First-principles data

Compound  Symmetry  System  Method  Remark  Result  expt.
Pb2GaNbO6  Cm  -  r²SCAN  -  m_e* 2.16 m0  -
FeP3  Im-3, #204  -  r²SCAN  -  enthalpy of formation -0.29 eV per atom  -
LiScB2C2  P-3m1, #164  -  r²SCAN  -  total magnetic moment per atom 0.00 Bohr magnetons per atom  -
LiYCl4  P4/nbm, #125  -  HSE  -  calculated band-gap energy 5.60 eV  -
IrSbS  Pmn2_1, #31  element: Sb  a learned potential, harmonic, on a structure that the potential relaxed and DFT didn't  -  wavenumber of the lowest-lying q = 0 optical phonon computed with an ML potential (negative for an unstable mode) 99 cm-1; highest Γ-point phonon frequency without LO-TO splitting (machine-learning potential) 361 cm-1; lowest phonon frequency at cell-doubling wavevectors from a machine-learning potential (negative if imaginary) 67 cm-1; frequency of the most unstable phonon mode with a machine-learned interatomic potential (negative, or 0 if all modes are stable) 0 cm-1; highest phonon wavenumber calculated with a machine-learning force field 362 cm-1; average phonon frequency from a machine-learning interatomic potential 218 cm-1  -
ScSiBr  P-3m1, #164  -  GGA-PBE  -  volume 24.7 Å3/atom  -
Pb2MgMoO6  Pmn21  -  r²SCAN  -  calculated band-gap energy 1.98 eV  -
La5DyAl2  Pmmn, #59  -  r²SCAN  -  density ρ 6.26 g cm⁻³; E_compound − E_competing phases 16 meV per atom; Fermi-level density of states 1.07 per eV per atom  -
Cu4O(SO4)  I-4, #82  -  r²SCAN+D4  -  density ρ 5.05 g cm⁻³  -
RbTlIn3Br5  P1, #1  -  r²SCAN+rVV10  -  volume 31.8 Å3/atom  -
KPb2Ta3O10  P4/mmm, #123  -  r²SCAN, averaged at 300 K  -  direction-averaged hole mass 0.77 m0  -
NbP3O10  P1  -  r²SCAN  -  volume 13.9 Å3/atom  -
Pb2MgSe3  Imm2, #44  -  rev-vdW-DF2  -  enthalpy of formation -0.76 eV per atom  -
delafossite AgInO2  R-3m  temperature: 300  PET-MAD, anharmonic (SCPH), static frequency at 300 K, on a structure that the potential relaxed and DFT didn't  -  lowest static optical phonon frequency at Γ (SCPH, ML potential, 300 K) 72 cm-1  -
SnGeTe2  R3m, #160  -  r²SCAN  -  optical permittivity ε_opt 40.03  -
HfSiS  P4/nmm  -  anisotropic Eliashberg theory in PBEsol  -  critical temperature within the anisotropic Migdal–Eliashberg formalism 0.0 K  -
CsRbAu  Cmcm  wavelength: 555, thickness: 200  PBEsol, from the optical spectrum  -  free-carrier plasma frequency ω_p 2.34 eV  -
Be4P2Te  P3m1, #156  -  HSE  -  calculated minimum vertical gap between the valence and conduction bands 2.06 eV; density ρ 3.43 g cm⁻³  -
Cd(HCO2)(OH)  Pmn2_1, #31  gap: HSE06, wavelength: 589, thickness: 500  r²SCAN  -  calculated Kane energy at the minimum direct band gap 0.39 eV  -
antiperovskite Mg3AsN  Pm-3m  -  r²SCAN+rVV10  -  total magnetic moment per atom 0.00 Bohr magnetons per atom  -
β-As2Te3  -  -  r²SCAN+rVV10  -  volume 28.3 Å3/atom  As2Te3 (C2/m): volume 28.35 Å³/atom (300 K, diffraction)
Cs2CdO2  I4/mmm  -  r²SCAN+rVV10  -  total magnetic moment per atom 0.00 Bohr magnetons per atom  -
Cs2NbO3F  Cm  -  HSE  -  calculated band-gap energy 3.73 eV  -
InGa2AsTe3  Cm  temperature: 300, bands: hse06, carriers: holes, doping: 19  perturbation theory (r²SCAN)  -  optical dielectric constant (AMSET input) 10.4  -
ScCuSi  Pnma, #62  -  r²SCAN+rVV10  -  enthalpy of formation -0.70 eV per atom  -
LaBiO2Te  P4/nmm, #129  -  r²SCAN+rVV10  -  density ρ 8.04 g cm⁻³; E_compound − E_competing phases 22 meV per atom; cohesive energy E_c 5.17 eV per atom  -
Li4SiO4  P4_2/m, #84  -  r²SCAN  without LO-TO splitting  highest-frequency Γ mode without LO–TO splitting 952 cm-1  -
LiIr  P63/mmc  -  r²SCAN  -  300 K resistivity of 8-nm-wide square nanowires calculated with the r²SCAN functional 10.6 uOhm cm  -
ZnAl2S4  I-4, #82  -  GGA-PBEsol  -  total magnetic moment per atom 0.00 Bohr magnetons per atom  -
CsNd2CuSe4  Cmcm, #63  -  r²SCAN  -  volume 29.2 Å3/atom  -
SrCaSi  Pnma, #62  -  r²SCAN  -  low-frequency dielectric constant 24.6  -
CaLuC4  C2/m, #12  -  r²SCAN  -  enthalpy of formation -0.23 eV per atom  -